Ti4Ta2Ge5 (space group Ibam, no. 72) by DFT (r2SCAN) => mean atomic volume 16.2 Å³ per atom
Bi2V3(PO4)6 (space group P1, no. 1) by r²SCAN+U => mean atomic volume 13.1 Å³ per atom
Ce3PN5 (space group I4/mcm, no. 140) by DFT (r2SCAN) => mean atomic volume 13.3 Å³ per atom
C14H12O8S4 (space group P-1, no. 2) by r²SCAN+rVV10 => mean atomic volume 10.9 Å³ per atom [experiment: volume 11.43 Å³/atom (100 K, diffraction)]
LiIn2AsSe2 (space group I-4m2, no. 119) by r²SCAN+rVV10 => mean atomic volume 26.5 Å³ per atom
ZnGa4Al (space group C2/c, no. 15) by DFT (r2SCAN) => mean atomic volume 17.5 Å³ per atom
Sc2Ta4In3C3 (space group C2/c) by DFT (r2SCAN) => mean atomic volume 16.3 Å³ per atom
Rb4Y3PaSe8 (space group R-3m, no. 166) by r²SCAN+rVV10 => mean atomic volume 30.4 Å³ per atom
La2MnAuN (space group P4/mmm) by DFT (r2SCAN) => mean atomic volume 21.4 Å³ per atom
Fr2PbF8 (space group C2/m, no. 12) by DFT (r2SCAN) => mean atomic volume 29.8 Å³ per atom
CaLaZnSi3 (space group Fmmm, no. 69) by DFT (r2SCAN) => mean atomic volume 21.3 Å³ per atom
CsRbMgSn (space group Amm2) by DFT (r2SCAN) => mean atomic volume 45.9 Å³ per atom
LiCaGe (space group Pnma, no. 62) by DFT (r2SCAN) => mean atomic volume 21.5 Å³ per atom
iridium (Ir) (space group P63/mmc, no. 194) by DFT (r2SCAN) => mean atomic volume 14.2 Å³ per atom [experiment: Ir (Fm-3m): volume 14.15 Å³/atom (diffraction)]
TaNbNi14 (space group P4/mmm) by DFT (r2SCAN) => mean atomic volume 11.3 Å³ per atom
NdPtAl (space group Pnma, no. 62) by DFT (r2SCAN) => mean atomic volume 20.9 Å³ per atom